Computed values

compound	space group	case	method	remark	result	measured
HfZrNbN3	P3m1	+3.6% biaxial strain in the (10-10) plane, other dimensions held	PET-MAD-S 1.6 (machine-learned potential)	-	strain energy per atom 45.08 meV atom⁻¹; average in-plane stress (tensile positive) 16.33 GPa	-
Zn4S3Se	P3m1	-	DFT-LDA	-	calculated minimum direct band gap 1.589 eV	-
rhombohedral InGaPSb	No. 160	-	DFT (PBEsol)	without LO-TO splitting	ω_max(Γ) 330 1/cm	-
rhombohedral Lu4IrAuAg2	No. 166	-	vdW-DF-cx	-	calculated VBM–CBM gap 0.00 eV	-
orthorhombic Zn2CdWO6	No. 44	-	LDA+U	-	CBM effective mass 0.43 mₑ	-
PtNi3SiGe3	Pm	-2.4% biaxial strain in the (001) plane	PET-OMat-S (machine-learned potential)	-	strain energy per atom 10.58 meV atom⁻¹; average in-plane stress (tensile positive) -5.036 GPa	-
rhombohedral MgB2ZrO6	No. 148	ε_biax = -1.5% in the (0001) plane	DFT (PBE)	-	volume per atom 10.1 Å³ per atom	-
hexagonal AlVS4	No. 187	constrained to the CrVS4 lattice	PBE+D3(BJ)	-	magnetic moment per atom 0.10 μB/atom	-
A15 Nb3Os	No. 223	+2% [001] uniaxial strain	SevenNet-l3i5 (machine-learned potential)	-	volume per atom 17.4 Å³ per atom	unstrained Nb3Os (Pm-3n): volume = 16.93 Å³/atom (diffraction)
monoclinic MgSnO2	No. 11	+1% [010] uniaxial strain	DFT (PBEsol)	-	CBM effective mass 0.66 mₑ	-
tetragonal Ru2PtAgAl2	No. 99	-	SevenNet-0 (machine-learned potential)	doubtful: it relaxed to a cell whose proportions differ from the given one's by over 8%; without LO-TO splitting	ω_max(Γ) 362 1/cm	-
trigonal SbGaN2	No. 156	-	GW (G0W0@PBE)	-	calculated VBM–CBM gap 0.52 eV	-
wurtzite LiCl	-	-	DFT-LDA	-	calculated VBM–CBM gap 5.79 eV	LiCl (NaCl structure, Fm-3m): band gap = 9.4 eV
tetragonal Pt5InP	No. 123	ε_biax = +1% in the (110) plane, all other strains zero	PET-MAD-S 1.6 (machine-learned potential)	-	strain energy per atom 3.980 meV atom⁻¹; average in-plane stress (tensile positive) 3.990 GPa	-
cubic Sr2GaTaO6	No. 225	-	DFT (PBEsol)	-	volume per atom 12.2 Å³ per atom	Sr2GaTaO6 (I4/m): volume = 12.27 Å³/atom (298 K, diffraction)
orthorhombic MgZn3O4	No. 25	10 GPa	DFT (PBEsol)	doubtful	static εr 7.8	-
SnSi4Ge5	Cm	-	SevenNet-l3i5 (machine-learned potential)	without LO-TO splitting	ω_max(Γ) 344 1/cm	-
orthorhombic SnTi2SiO8	No. 35	-	DFT (PBE)	doubtful: it includes the strain energy of another functional's geometry	ΔEf -2.40 eV/atom	-
tetragonal HfZrGe2	No. 123	-	SevenNet-0 (machine-learned potential)	-	ΔEf -0.67 eV/atom	-
Mg2TiSiO6	R3	+1.6% biaxial strain in the (10-10) plane, other dimensions held	rigid-ion Morse (force field)	-	strain energy per atom 5.956 meV atom⁻¹; average in-plane stress (tensile positive) 5.716 GPa	-
tetragonal Sr2ZrTiO6	No. 87	4 GPa	r²SCAN+rVV10	-	calculated minimum direct band gap 3.252 eV	-
MoNbN2	R-3m	-	PW91	doubtful: it includes the strain energy of another functional's geometry	ΔEf -0.55 eV/atom	-
face-centered cubic Pt	-	-	r2SCAN meta-GGA	-	single-crystal elastic constant C44 56.80 GPa; νH 0.412; longitudinal sound velocity vl (polycrystalline) 4.016 km/s; transverse wave speed cT in a polycrystalline solid 1.554 km/s; ΘD (elastic) 211.2 K	C44 = 76.5 GPa (single crystal, 300 K), Poisson's ratio = 0.38 (polycrystal, 295 K), longitudinal speed of sound = 3.96 km/s (298 K), transverse speed of sound = 1730 m/s (293 K), Debye temperature = 225 K
hexagonal SiSn	No. 186	-	r2SCAN meta-GGA	-	ΔEf 0.16 eV/atom	-